orthorhombic C₃Cr₇ / rVV10 / unit-cell edge length a: 4.528 Å / cell length b: 6.942 Å / cell parameter along the c axis: 12.134 Å; vs experimental value: a = 4.526, b = 7.01, c = 12.142 Å (diffraction, on the paper's own axes)
Ba₂GaSe₄ [P2₁/c, no. 14] / revTPSS / formation energy: -1.5 eV/atom
B₄La [P4/mbm, no. 127] / rVV10 / average volume per atom: 11 Å³ per atom; vs experimental value: volume = 11.21 Å³/atom (diffraction)
EuGeLi₂S₄ [I-42m, no. 121] / r²SCAN0 / m_spin(Eu): 6.94 μB
tetragonal F₄LiY / r²SCAN0 / unit-cell edge length a: 5.135 Å / cell parameter along the c axis: 10.682 Å; vs experimental value: a = 5.175, c = 10.74 Å (scheelite type)
fluorite-type F₂Sr, single point on the r2SCAN geometry / G0W0@r²SCAN, plus r²SCAN's shift by spin-orbit coupling / theoretical direct gap E_g^dir: 11.17 eV
scheelite-type IKO₄ / revPBE+D3 / unit-cell edge length a: 5.814 Å / cell parameter along the c axis: 12.831 Å; vs experimental value: a = 5.73, c = 12.604 Å (tetragonal, H0_4)
Cu₆La₄MnS₁₀ [P-1, no. 2] / LAK / formation energy: -1.4 eV/atom
Ag₂KS₄Sb [I-42m, no. 121] / r²SCAN-L / theoretical direct gap E_g^dir: 1.34 eV
rock-salt CaS [Fm-3m] / BLYP (remark: of the electrons alone, at long wavelengths) / optical index n: 2.19 / birefringence: 0.000
monoclinic As₂Zn / PBE0 / theoretical direct gap E_g^dir: 1.52 eV; vs experimental value: band gap = 0.9 eV (298 K)
claudetite I (As₂O₃) / vdW-DF-cx / unit-cell edge length a: 4.505 Å / cell length b: 12.731 Å / cell parameter along the c axis: 6.717 Å / lattice angle β: 126.88 °; vs experimental value: a = 4.546, b = 13.001 Å (X-ray diffraction, on the paper's own axes)